First-principles data

cubic MgHf7O6N6 (space group Pa-3) | DFT-r2SCAN | Wulff-averaged surface energy: 1.51 J m⁻² | flatness of the equilibrium crystal shape: 1 | crystal elongation from the Wulff construction: 1 | energy of formation for a particle 5 nanometres in size: -2.560 eV per atom
Ta5Ge3 (space group I4/mcm) | DFT-r2SCAN | incompressibility: 215 GPa
EuMn2AsN (space group Cmcm) | the Hubbard-I limit (on PBEsol, with multiplets scaled to measurement) | valence state of the f-block ion (Hubbard-I limit): 2
triclinic ordered NiGe0.125Si0.875 (space group P-1) | DFT-r2SCAN | magnetization M: 0.00 Bohr magnetons per atom